1. SrCaLa$_{2}$Ag$_{2}$S$_{6}$ in Pm: r2SCAN meta-GGA average electron effective mass 0.52 m_0
2. LiLa2TaO6 in P21/c, at 6 GPa: revPBE0 average volume per atom 12 Å³/atom
3. NaLiSc$_{2}$S$_{4}$ in P3m1, -3% biaxial strain in the (0001) plane: HSE06 hybrid DFT computed VBM–CBM gap 2.2 eV
4. TiCuB in P-3m1, -3% biaxial strain in the (0001) plane: DFT-LDA (remark: doubtful: the average over energy may be far from the value at the Fermi level itself, and can even change the other way) mean density of states in a window of roughly ±0.2 eV centred on E$_{F}$ 0.543 states/eV per atom
5. NbAs in I41md, -1.5% uniaxial strain along [110]: HSE06 hybrid DFT average volume per atom 17 Å³/atom [experimental value: unstrained NbAs (I41md): volume 17.39 Å³/atom (diffraction)]
6. KAlO$_{2}$ (potassium metaaluminate) in Pbca, +1.6% biaxial strain in the (001) plane: DFT (PBEsol) static dielectric constant κ 9
7. CO$_{2}$ (carbon dioxide) in C2/c, at 3 GPa: r2SCAN meta-GGA harmonic mean of the directional hole effective masses 2.759 m_0
8. TiSn$_{2}$S$_{4}$Se$_{2}$ in P-3m1: B3PW91 computed lowest direct band-gap energy E$_{dir}$ 1.534 eV
9. ScCo$_{2}$TaO$_{6}$ in R3: DFT (PBEsol) (remark: doubtful: the gap is so narrow that the bands may be inverted) harmonic mean of the directional hole effective masses 1.031 m_0
10. Cu$_{3}$InSb$_{2}$ in Cmcm: PET-OMAD-S (machine-learned potential) E$_{f}$ 0.0 eV per atom
11. Ag2ZnSiSe2Te2 in C2: r2SCAN meta-GGA E$_{f}$ -0.3 eV per atom
12. SrTa$_{2}$O$_{6}$ (strontium metatantalate) in P-31m, -1.2% biaxial strain in the (10-10) plane: r2SCAN meta-GGA strain energy 2.443 meV per atom, direction-averaged in-plane stress σ$_{ip}$ (positive for tension) -2.034 GPa
13. CaAl$_{2}$Te$_{4}$ in P-42m: PET-OMAD-S (machine-learned potential) C$_{44}$ 1.96 GPa, Hill-averaged Poisson ratio 0.402
14. Re$_{2}$GaC in P6$_{3}$/mmc, at 2.5 GPa: r2SCAN meta-GGA lattice constant a 2.856 Å, c 14.00 Å, mass per unit volume 15.25 g cm⁻³, mean NN distance 2.280 Å, min. Ga–1NN distance 2.698 Å, d$_{max}$ from Ga to its first coordination shell 2.856 Å
15. AlB$_{2}$ (aluminium diboride) in P6/mmm, on the lattice of MgB2: r2SCAN meta-GGA minimum optical phonon frequency ω$_{min}$ at the Γ point (imaginary modes negative) 193.8 1/cm
16. MoCo2Pt in I4/mmm, at 5 GPa: TPSS net spin moment 0.0 μB per atom